Simulation summary

monoclinic ordered Sc0.125In0.75Ga0.125N [C2/m], neutral V_N (site 3 of 4), 32-atom host supercell, chemical potentials taken from the elemental phases by LDA (remark: doubtful: it includes the strain energy of another functional's geometry) → energy of formation 2.25 eV
monoclinic Al2Ga4Te3S3 [Cm] by HSE06+D3 → ρ_calc 4.277 g/cm³, ⟨dNN⟩ 2.427 Å, lattice parameter a 17.06 Å, b-axis lattice constant 3.843 Å, c lattice constant 10.08 Å, conventional-cell β 107.5 degrees
tetragonal Ru2NiGeSi2(110) surface [P4/mmm], 8.4 Å thick layer by vdW-DF2 → computed electronic band gap 0.00 eV
AgBS2, (100) surface slab, thickness t ≈ 13 Å (ordered-cell indices), Se substitution at the outermost S sites by GGA-PBEsol → EA 4.21 eV
Ni2CuAl3 [P21/m], neutral O interstitial, 24-atom cell by r²SCAN → maximum change in position of a host atom 0.368 Å
tetragonal UOSe [P4/nmm] by MS0 → max. atomic spin moment ms 2.067 Bohr magnetons; vs experiment: ordered moment = 2.21 μB (for U, at 4.2 K)
YNp3H8 [Pm-3m] by LDA → bulk modulus K 90 GPa
monoclinic Hg2MgZn3SSe5 [Cm] by r²SCAN → average electron effective mass 0.11 m₀